Simulation summary

With DFT (PBEsol), we obtain for barium-doped Hf0.5Zr0.5O2 in the polar Pca2_1 phase, Ba on 6.25% of cation sites with compensating V_O on 3.12% of O sites (ε = -2% (biaxial), (111) film, Hf15Zr15Ba2O62 SQS supercell, uniform P reversal, oxygen moving across the cation planes via a Pbcm structure) (remark: the same calculation in r2SCAN+rVV10 missed its lab check; real films switch at far lower fields) an Ec,int from the path's maximum slope, forward direction of 15.3 MV/cm and an intrinsic coercive field from max. dE/dP along the path, backward switching of 17.0 MV/cm.
With r2SCAN meta-GGA, we obtain for an O atom (of a hydroxyl; neighbours Ga at 1.96 Å (which has 5 O), Zn at 2.11 Å (5 O); H at 0.981 Å; 0.98 Å from the defect) at interstitial H (charge -1; as a hydroxyl; nearest metals Ga at 2.5 Å, Zn at 2.7 Å, Ga at 2.8 Å, Zn at 2.9 Å and In at 2.9 Å) in a-In–Ga–Zn–O with cation ratio In:Ga:Zn = 1:3:6 (remark: not checked against measurements; a learned potential made the glass; metals trap two of the electrons, and in HSE06 such forms are almost never as stable as charge +1; includes a lasting rearrangement of the glass; without the cell's charged background, about 0.2 eV higher per unit of positive charge; with the core hole its sign may differ) an initial-state O 1s core-level shift (CLS) from the mean O binding energy in the defect-free film of -0.58 eV and an initial-state O 1s core-level binding energy shift relative to the same atom in the defect-free structure of -0.13 eV.
With RPBE//r2SCAN+rVV10, we obtain for the reaction O(surface) + 2 HF(g) → 2 F(surface) + H2O(g) on rearranged form of amorphous Al2O3 with F, after replacing 5.4 O per nm² by 2 F each (1.11 nm² cell) (remark: not checked against measurements; a rebuilt layer, which a real surface needn't reach; one patch of a glass that a learned potential made) a mean energy change of the reaction on going from zero to this coverage of -1.10 eV and a mean reaction energy between 3.6 nm⁻² and this coverage of -1.45 eV.
With RPBE on r2SCAN+rVV10 geometries, we obtain for a shorted capacitor of polar (Pca21) HfO2 (111) between Ru(0001) electrodes (6 cation planes thick, hcp Ru strained to fit the film, abrupt single-domain model, polarization counted from cubic fluorite, with 1 O removed for each outermost cation at its top interface, polarized toward the top interface) (remark: not checked against measurements) a top-contact Schottky barrier for electrons minus that of the stoichiometric contact of -0.65 eV.
Calculations on tetragonal SrTiO3(001) with a TiO2 top layer, originally bare, after O-to-Cl substitution of 7.4 O per nm² at 2 Cl per replaced O (A = 1.21 nm² per surface cell) with r2SCAN+rVV10 (remark: a rebuilt layer, which a real surface needn't reach; from a provisional projection) yield a mean ICOHP in the unmodified structure for the back bonds to O that remain intact when surface Sr binds 5 added Cl and is lifted of -0.57 eV and a ⟨ICOHP⟩ of intact Sr–O back bonds after modification (lifted surface Sr carrying 5 added Cl) of -0.80 eV.
Calculations on the reaction HCHO* → HCO* + H* on Ru(0001) precovered with 1.9 (EtCp) per nm² (1.59 nm² cell) with harmonic transition-state theory on rev-vdW-DF2 (remark: this method missed its lab check on clean surfaces' barriers; any barrier to entering the layer is left out) yield a decadic logarithm of the reactive sticking coefficient at 300 °C in the absence of blocking by the layer of 0.0.
Calculations on Mg-Si codoped zincblende Al0.75Sc0.25N with 8.33% and 8.33% of the cations replaced, respectively (σ = 0, single SQS configuration, Al28Sc12Si4Mg4N48) with DFT (PBEsol) (remark: not checked against measurements) yield a unit-cell edge length a of 4.503 angstrom.
Calculations on the reaction Ru(acac)2(CO)2* → Ru(acac)2(CO)* + CO* on Al-terminated RuAl(100) precovered with 4.3 C2H5 per nm² (1.61 nm² cell, acac: acetylacetonate) with RPBE//rev-vdW-DF2 (remark: the reactant is unbound in this method, so this means little) yield a forward activation barrier from the adsorbed reactant of 2.31 eV.
With RPBE//rev-vdW-DF2, we obtain for the reaction CH4* → CH3* + H* on Si-terminated IrSi(011) (axes b < a < c) precovered with 8.9 CH3 per nm² (lateral cell area: 1.57 nm²) (remark: the layer rearranges into a lower form than its reference; the layer has a lower arrangement that the search missed; counts from the reactant's rearranged layer; the top may be too high, as its layer is in a higher form than the reactant's) a forward activation barrier from the adsorbed reactant of 2.70 eV.
With LAK on r2SCAN geometries, we obtain for the nearest metal to an H on metal at interstitial H (charge -1) in amorphous In-Zn mixed oxide with a molar In-to-Zn ratio of 1:3 (remark: such values missed their lab check; a learned potential made the glass; some sites may ionize in a larger cell; some sites aren't minima in HSE06; some sites include a lasting rearrangement of the glass; most sites probably have a lower form) a mean absolute ⁶⁷Zn NQCC (C_Q) across 26 sites where that atom is Zn of 17.7 MHz, a smallest magnitude of C_Q = e²qQ/h for ⁶⁷Zn among 26 sites where the species is Zn of 7.3 MHz, a largest absolute ⁶⁷Zn NQCC (C_Q) of 26 sites with Zn in that position of 45.0 MHz, a spread (1 s.d.) in the absolute value of the nuclear quadrupole coupling constant C_Q of ⁶⁷Zn among 26 sites where the atom is zinc of 7.7 MHz, a mean magnitude of the nuclear quadrupole coupling constant C_Q of ⁶⁷Zn over the 20 sites bonded to 3 O and 1 H of 18.3 MHz and a mean magnitude of the nuclear quadrupole coupling constant C_Q of ⁶⁷Zn over the 5 sites bonded to 4 O and 1 H of 15.9 MHz.
Calculations on a C atom (bonded to 2 H and C, and to 2 Co of the surface) of intact adsorbed AlEt3 on clean (0001) surface of cobalt (surface coverage 1.19 nm⁻²) with r2SCAN ΔSCF on r2SCAN+rVV10 geometries (remark: its lab check passed, but had no case like this; partly dissociated, with a bond stretched by over 18%; at best metastable, as a reacted form is lower) yield a C 1s core-level binding energy (CLBE, Fermi-level reference, aligned to one measured peak) of 284.11 eV.
With RPBE//rev-vdW-DF2, we obtain for the reaction IrCl3* → IrCl2* + Cl* on Ir(111) precovered with 21.3 B per nm² (1.03 nm² cell) (remark: the barrier may be too high, as the path starts above the reactants' lowest state; the saddle has no imaginary mode on a rigid slab; the surface itself rearranges; the search may have missed a lower arrangement of the layer) a transition-state energy relative to the gas-phase reactant of -3.52 eV.
Calculations on a Sn_{Ti} center in anatase O2Ti (I41/amd) (total magnetization (μB): 1 for q = +1, 0 for q = 0) with HISS (remark: the host itself traps this carrier about as well; this method missed its lab check) yield a (+/0) CTL above the VBM of 1.15 eV and a (+/0) CTL below the CBM of 3.32 eV.
With optB86b-vdW, we obtain for the MgCl2 (top)/GaS (bottom) bilayer with antiparallel alignment and AbbA CbA stacking (anion positions in capital letters, lowest plane first, strained to remove the lattice mismatch) (remark: not checked against measurements) a total energy relative to the AbbA BaC-stacked bilayer of -0.58 meV per unit cell, a d_int (distance between the layers' facing atomic planes) of 3.122 angstrom, an electrostatic potential offset between vacuum plateaus (top minus bottom) of 116.8 mV, a wavenumber of the rigid-layer shear mode of 18.6 cm^-1 and a wavenumber of the rigid-layer breathing mode of 37.4 cm^-1.
Calculations on an O atom (neighbours Ga at 1.79 Å (which has 4 O), Zn at 1.92 Å (4 O), Zn at 2.05 Å (5 O); 2.67 Å from the defect) at interstitial H (charge -1; as H on metal; nearest metals Ga at 1.6 Å, Zn at 1.7 Å, Zn at 2.7 Å, Ga at 2.7 Å and Ga at 3.2 Å) in amorphous Ga-Zn mixed oxide with a molar Ga-to-Zn ratio of 1:1 with HSE06 on r2SCAN geometries (remark: such values missed their lab check; a learned potential made the glass; usually not the lowest form at this charge; includes a lasting rearrangement of the glass; the sign means little, as η is near 1) yield a nuclear quadrupole coupling constant C_Q of ¹⁷O of -4.07 MHz and a quadrupole asymmetry parameter η of 0.89.
Calculations on Pt(331) (Fm-3m) (stepped surface with (111) terraces, unreconstructed) with r2SCAN+rVV10 on rescaled PBEsol geometries (remark: not checked against measurements) yield a work function of 5.43 eV. In experiments on it, the work function is 5.12 eV ((331) face).
Calculations on Ni(iPr-dad) adsorbed on Ni/Si-terminated NiSi(010) (axes b < a < c) (iPr-dad: 1,4-diisopropyl-1,4-diazabutadiene) with rev-vdW-DF2 (remark: this method missed its lab check; the surface itself rearranges) yield a formation energy (reference phases: Ni(s), CH4(g), NH3(g), H2(g)) of 4.79 eV.
With HSE06 hybrid DFT, we obtain for a •N≡Ga3 dangling bond with an added H, near the interface of Si3N4 on polar-face GaN (1.0 Å deep in GaN, interface 2, N-face (000-1) GaN/Si3N4) (remark: one site in one model; the defect moves or rebonds away from this site; a lower structure may be missing; not checked against measurements) a binding energy (positive if bound) relative to interstitial H 4.9 Å into the GaN, Fermi level at mid-gap of GaN of 1.40 eV and an energy gained by moving H from an interstitial site 4.9 Å into GaN to the bound site, EF at the conduction-band edge of GaN of 1.40 eV.
With r2SCAN+rVV10, we obtain for a Ti_{i} center in BiSbTe3 (P2/m) (chemically ordered alloy) (remark: this charge state isn't settled) a minimum Ti–Te interatomic distance in charge state +2 of 2.83 angstrom.
Calculations on the Si2H6* → 2SiH3* step on Si-terminated TaSi2(10-12) + 9.2 Cl/nm² (lateral cell area: 1.53 nm²) with harmonic transition-state theory on r2SCAN+rVV10//rev-vdW-DF2 (remark: the same calculation in rev-vdW-DF2 missed its lab check on clean surfaces' barriers; the surface itself rearranges; the layer rearranges into a lower form than its reference; it may split as it lands; the layer has a lower arrangement that the search missed; counts from the reactant's rearranged layer; the top may be too high, as its layer is in a higher form than the reactant's; may include a further rebuilding of the surface; the layer is metastable; only an estimate, as no saddle converged) yield a log10 k_fwd (s⁻¹) at 200 °C of -21.6, a log10 k_fwd (s⁻¹) at 300 °C of -16.3 and a log10 k_fwd (s⁻¹) at 400 °C of -12.5.
With r2SCAN-D4//ωB97X-D3(BJ), we obtain for the gas-phase dissociative electron attachment e⁻ + V(NtBu)Br3 → V(NtBu)Br2⁻ + Br (remark: not checked against measurements; the double hybrid and the other functionals disagree) a thermochemical threshold at 0 K of 1.06 eV.
Calculations on a Zn atom (bonded to 4 O at 1.89 to 1.99 Å) in amorphous Ga-Zn mixed oxide with a molar Ga-to-Zn ratio of 1:5 (defect-free quenched configuration #4) with r2SCAN with semicore states (remark: such values missed their lab check; a learned potential made the glass; the sign means little, as η is near 1) yield a ⁶⁷Zn quadrupolar coupling constant C_Q of -17.7 MHz.
With HSE06 ΔSCF on r2SCAN+rVV10 geometries, we obtain for a surface Zn atom (bonded to 3 O and 2 F; 1.4 Å below the adsorbate-free surface's top heavy atom) beside intact adsorbed EtSH on fluorinated wurtzite-phase ZnO(10-10) carrying 11.9 F/nm² (surface coverage 0.75 nm⁻²) (remark: its lab check passed, but had no case like this; the surface is metastable, as it has a lower form; a bond of the surface opens) a Zn 2p3/2 relative binding energy (substrate line set to zero) of 0.12 eV.
With HSE06 hybrid DFT, we obtain for a vacant As site close to the coherent, pseudomorphic Al0.25Ga0.75As/GaAs(001) interface (depth 0.7 Å in GaAs from interface 1, 4 Ga nearest neighbours) (remark: one site in one model; a metastable level; this method missed its lab check) an energy of the +3/+2 transition level relative to the valence-band edge of GaAs of 0.08 eV, a CTL (+3/+2) depth below the GaAs CBM of 1.17 eV, an energy of the +3/+2 transition level relative to the valence-band edge of Al0.25Ga0.75As of 0.22 eV, a CTL (+3/+2) depth below the Al0.25Ga0.75As CBM of 1.35 eV, an energy of the +1/0 transition level relative to the valence-band edge of GaAs of 0.75 eV and a CTL (+1/0) depth below the GaAs CBM of 0.50 eV.